KBiP4O12 (P21/c): calculated and measured properties

Volume
- calculated, DFT (r2SCAN): 13.68 Å³/atom
- expt.: 13.50 Å³/atom (diffraction)